1. DyPbPd (space group P-62m, #189): DFT-r2SCAN CIE L* 76, color coordinate a* 8, CIELAB yellow-blue coordinate b* 3, C*_ab 8
2. MnTe3Zr (space group P21/m, #11): r²SCAN+rVV10 second-order elastic constant C46 0.6 GPa
3. InSb5V3 (space group P6/mmm, #191): r²SCAN+rVV10 In NQCC (absolute value) 66.7 MHz, highest-frequency In NQR line 10.9 MHz
4. AcO3PdRb (space group C2/m, #12): DFT-r2SCAN electron effective mass m_e* along the b direction 0.17 m₀, m_e* (2° from [100]) 1.8 m₀, conduction-band effective mass at 2° from the normal to the (001) plane 32 m₀
5. Ag2CaIn5 (space group Immm, #71): DFT-r2SCAN ρλ product along the least favorable axis 20.8 ×10⁻¹⁶ Ω m²
6. MnO12P4 (space group P21/c, #14): DFT-HSE06 computed electronic band gap 2.72 eV
7. Hf5Ru3 (space group P4/mmm, #123): DFT-r2SCAN second-order elastic constant C11 338 GPa, second-order elastic constant C12 91.6 GPa, second-order elastic constant C13 105 GPa, second-order elastic constant C33 264 GPa, second-order elastic constant C44 82.0 GPa, second-order elastic constant C66 71.7 GPa
8. CuPS (space group Pnma): DFT-r2SCAN V_zz(S) 16.9 ×10²¹ V/m², EFG asymmetry parameter η at the S site 0.16, S NQCC (absolute value) 28.4 MHz, highest-frequency S NQR line 14.3 MHz
9. AcMn2O6Tl (space group Imm2, #44): r²SCAN+U Tl 6s PDOS at E_F (states/eV/Tl atom) 0.36, Tl 6p PDOS at E_F (states/eV/Tl atom) 0.030, Mn 3d PDOS at E_F (states/eV/Mn atom) 0.24, Ac 6d PDOS at E_F (states/eV/Ac atom) 0.015, Ac 5f PDOS at E_F (states/eV/Ac atom) 0.006, O 2p PDOS at E_F (states/eV/O atom) 0.13
10. Ga3La2Si (space group Pmm2, #25): DFT-r2SCAN cell volume per atom 23.1 Å³/atom
11. natisite-type lithium vanadyl silicate: r²SCAN+U dE_g/dP -3.9 meV/GPa, computed volumetric deformation potential of the energy gap 0.42 eV, computed slope of the minimum direct gap vs. ln(V/V_0) 0.10 eV, d(log moment)/d(log volume) 0.19, bulk modulus under hydrostatic loading 108 GPa [lab value: bulk modulus 99 GPa (single crystal, 295 K, high-pressure single-crystal XRD to 8.5 GPa)]
12. Cl6InNa2Tb (space group R3, #146): r²SCAN+rVV10 hole effective mass in the ab plane 6.5 m₀, m_h* along c 3.5 m₀